Fe3As (I-4) | r2SCAN | highest magnetic moment on any atom 2.96 μB | saturation magnetic polarisation J$_{s}$ 1.80 T | magnitude of the spin polarization at the Fermi level 15 % | energy gain of the FM state over the most stable alternative spin configuration 26 meV per magnetic atom
tetragonal YMn₂Co₂ (I4/mmm) | PBE | highest magnetic moment on any atom 2.69 μB | saturation magnetic polarisation J$_{s}$ 0.00 T | magnitude of the spin polarization at the Fermi level 0.0 % | energy gain of the FM state over the most stable alternative spin configuration -124.3 meV per magnetic atom
trigonal Cs$_{2}$MgVCl$_{6}$ (P$\bar{3}$m1, no. 164) | r²SCAN+rVV10 | highest magnetic moment on any atom 2.45 μB | saturation magnetic polarisation J$_{s}$ 0.00 T | energy gain of the FM state over the most stable alternative spin configuration -2 meV per magnetic atom
monoclinic Ba$_{2}$BiCoO$_{6}$ (C2/m, no. 12) | r2SCAN | highest magnetic moment on any atom 2.79 μB | saturation magnetic polarisation J$_{s}$ 0.00 T
rhombohedral Ba$_{3}$Os$_{2}$O$_{9}$ (R3m, no. 160) | PBE | highest magnetic moment on any atom 0.41 μB | saturation magnetic polarisation J$_{s}$ 0.00 T | magnitude of the spin polarization at the Fermi level 0.0 % | energy gain of the FM state over the most stable alternative spin configuration -2.6 meV per magnetic atom
rhombohedral Mn$_{3}$Rh$_{5}$Sb$_{2}$ (R$\bar{3}$m, no. 166) | r2SCAN | highest magnetic moment on any atom 4.04 μB | saturation magnetic polarisation J$_{s}$ 1.22 T | magnitude of the spin polarization at the Fermi level 35 % | energy gain of the FM state over the most stable alternative spin configuration 22 meV per magnetic atom
orthorhombic rhodium vanadate (Cmmm, no. 65) | r2SCAN | highest magnetic moment on any atom 0.39 μB | saturation magnetic polarisation J$_{s}$ 0.04 T | magnitude of the spin polarization at the Fermi level 55 % | energy gain of the FM state over the most stable alternative spin configuration 6 meV per magnetic atom
orthorhombic YbSb₂O₄Cl (Pnc2) | r2SCAN (remark: the magnetic order is undecided) | highest magnetic moment on any atom 0.91 μB | saturation magnetic polarisation J$_{s}$ 0.09 T | energy gain of the FM state over the most stable alternative spin configuration 0.0 meV per magnetic atom
CuMg(CO3)2 (P-1) | r2SCAN | highest magnetic moment on any atom 0.71 μB | saturation magnetic polarisation J$_{s}$ 0.12 T | energy gain of the FM state over the most stable alternative spin configuration 0.0 meV per magnetic atom
triclinic CuVF$_{7}$ (P$\bar{1}$, no. 2) | r²SCAN+U | highest magnetic moment on any atom 0.73 μB | saturation magnetic polarisation J$_{s}$ 0.00 T | energy gain of the FM state over the most stable alternative spin configuration -75 meV per magnetic atom
hexagonal TlVF$_{3}$ (P6$_{3}$/mmc, no. 194) | r²SCAN+rVV10 | highest magnetic moment on any atom 2.13 μB | saturation magnetic polarisation J$_{s}$ 0.00 T | energy gain of the FM state over the most stable alternative spin configuration -147 meV per magnetic atom
tetragonal Sr$_{2}$GaRuO$_{6}$ (P4/mmm, no. 123) | r2SCAN | highest magnetic moment on any atom 1.43 μB | saturation magnetic polarisation J$_{s}$ 0.00 T | energy gain of the FM state over the most stable alternative spin configuration -115 meV per magnetic atom
tetragonal RbLaOsO$_{4}$ (P4/nmm, no. 129) | r2SCAN | highest magnetic moment on any atom 0.80 μB | saturation magnetic polarisation J$_{s}$ 0.22 T | magnitude of the spin polarization at the Fermi level 98 % | energy gain of the FM state over the most stable alternative spin configuration 1.2 meV per magnetic atom
triclinic Fe$_{2}$OBr$_{2}$F (P$\bar{1}$, no. 2) | r²SCAN+rVV10 | highest magnetic moment on any atom 3.45 μB | saturation magnetic polarisation J$_{s}$ 0.00 T | energy gain of the FM state over the most stable alternative spin configuration -161 meV per magnetic atom
NiMn(PO4)2 (C2/m) | r2SCAN | highest magnetic moment on any atom 2.48 μB | saturation magnetic polarisation J$_{s}$ 0.00 T | energy gain of the FM state over the most stable alternative spin configuration -8 meV per magnetic atom
LiMnCl3 (R-3) | r²SCAN+U | highest magnetic moment on any atom 4.49 μB | saturation magnetic polarisation J$_{s}$ 0.00 T | energy gain of the FM state over the most stable alternative spin configuration -1 meV per magnetic atom
Sc3Hg4C (Immm) | r2SCAN | highest magnetic moment on any atom 0.17 μB | saturation magnetic polarisation J$_{s}$ 0.07 T | magnitude of the spin polarization at the Fermi level 14 % | energy gain of the FM state over the most stable alternative spin configuration 26 meV per magnetic atom
NiCrF6 (I4/m) | HSE06 | highest magnetic moment on any atom 1.77 μB | saturation magnetic polarisation J$_{s}$ 0.44 T | energy gain of the FM state over the most stable alternative spin configuration 2 meV per magnetic atom
tetragonal LiZnMn$_{2}$Se$_{4}$ (I$\bar{4}$, no. 82) | PBE | highest magnetic moment on any atom 3.82 μB | saturation magnetic polarisation J$_{s}$ 0.00 T | magnitude of the spin polarization at the Fermi level 0.0 % | energy gain of the FM state over the most stable alternative spin configuration -12.5 meV per magnetic atom
Cr3HC2O2 (P-6m2) | PBE | highest magnetic moment on any atom 1.03 μB | saturation magnetic polarisation J$_{s}$ 0.00 T | magnitude of the spin polarization at the Fermi level 0.0 % | energy gain of the FM state over the most stable alternative spin configuration -64 meV per magnetic atom
hexagonal YCo$_{4}$Al (P6$_{2}$22, no. 180) | r2SCAN | highest magnetic moment on any atom 1.86 μB | saturation magnetic polarisation J$_{s}$ 0.85 T | magnitude of the spin polarization at the Fermi level 42 % | energy gain of the FM state over the most stable alternative spin configuration 110 meV per magnetic atom; vs measured: YCo4Al (alloy, P6/mmm): ordered moment 1 μB (for Co, 2 K, powder neutron diffraction); YCo4Al (alloy, P6/mmm): saturation moment per atom 0.7 μB (4 K, magnetisation to 9 T)
monoclinic NiFeCr$_{4}$S$_{8}$ (P2/m, no. 10) | r2SCAN | highest magnetic moment on any atom 3.36 μB | saturation magnetic polarisation J$_{s}$ 0.00 T
tetragonal chromium dioxide (I$\bar{4}$2d, no. 122) | r2SCAN | highest magnetic moment on any atom 1.61 μB | saturation magnetic polarisation J$_{s}$ 0.46 T | energy gain of the FM state over the most stable alternative spin configuration 22 meV per magnetic atom; vs measured: CrO2 (P42/mnm): saturation magnetisation 0.647 T (298 K)
orthorhombic Cs$_{2}$NiFeO$_{4}$ (Cmc2$_{1}$, no. 36) | r²SCAN+U (remark: the magnetic order is undecided) | highest magnetic moment on any atom 3.61 μB | saturation magnetic polarisation J$_{s}$ 0.15 T | energy gain of the FM state over the most stable alternative spin configuration -227 meV per magnetic atom
cubic Cs$_{2}$AgCuCl$_{6}$ (Fm$\bar{3}$m, no. 225) | r²SCAN+rVV10 | highest magnetic moment on any atom 0.36 μB | saturation magnetic polarisation J$_{s}$ 0.00 T | magnitude of the spin polarization at the Fermi level 0.0 % | energy gain of the FM state over the most stable alternative spin configuration -4 meV per magnetic atom
orthorhombic SrFe$_{2}$OSe$_{2}$ (Pmmn, no. 59) | r2SCAN | highest magnetic moment on any atom 2.97 μB | saturation magnetic polarisation J$_{s}$ 0.00 T; vs measured: ordered moment 3.5 μB (for Fe, 10 K, neutron powder diffraction)
monoclinic Ac$_{2}$NiTcO$_{6}$ (P2$_{1}$/c, no. 14) | r²SCAN+U | highest magnetic moment on any atom 1.70 μB | saturation magnetic polarisation J$_{s}$ 0.00 T | energy gain of the FM state over the most stable alternative spin configuration -1.4 meV per magnetic atom
tetragonal UNiSb$_{2}$ (P4/nmm, no. 129) | r2SCAN | highest magnetic moment on any atom 2.40 μB | saturation magnetic polarisation J$_{s}$ 0.00 T | magnitude of the spin polarization at the Fermi level 0.0 % | energy gain of the FM state over the most stable alternative spin configuration -42 meV per magnetic atom
orthorhombic Mn$_{2}$FeCl$_{6}$ (P2$_{1}$2$_{1}$2, no. 18) | r²SCAN+U | highest magnetic moment on any atom 4.49 μB | saturation magnetic polarisation J$_{s}$ 0.00 T | energy gain of the FM state over the most stable alternative spin configuration -25 meV per magnetic atom
rhombohedral tungsten trifluoride (R32, no. 155) | r²SCAN+U | highest magnetic moment on any atom 1.50 μB | saturation magnetic polarisation J$_{s}$ 0.00 T | energy gain of the FM state over the most stable alternative spin configuration -40 meV per magnetic atom
tetragonal KCoNiAs$_{2}$ (I$\bar{4}$m2, no. 119) | r2SCAN | highest magnetic moment on any atom 1.40 μB | saturation magnetic polarisation J$_{s}$ 0.00 T | magnitude of the spin polarization at the Fermi level 0.0 % | energy gain of the FM state over the most stable alternative spin configuration -23 meV per magnetic atom
trigonal BeMnI (P$\bar{3}$m1, no. 164) | r²SCAN+rVV10 | highest magnetic moment on any atom 3.80 μB | saturation magnetic polarisation J$_{s}$ 0.00 T | magnitude of the spin polarization at the Fermi level 0.0 % | energy gain of the FM state over the most stable alternative spin configuration -76 meV per magnetic atom